DFT results

Task: estimate the HSE06 result for Al5N3O3 (Pmm2, #25).
Answer: calculated electronic band gap 5.0 eV

Task: estimate the PBEsol+D4 result for Ca3SeC3 (Cmmm).
Answer: lowest Γ-point phonon frequency excluding acoustic modes (imaginary reported as negative) 45.48 cm-1

Q: What does DD-r2SCANH give for MgCd2S3 (Immm)?
A: The calculated lowest direct bandgap is 1.964 eV.

Q: What does r2SCAN give for dicobalt boride (Co2B) (I4/mcm, #140)?
A: The average volume per atom is 9 A^3/atom.
As measured, it has a volume of 8.85 Å³/atom (diffraction).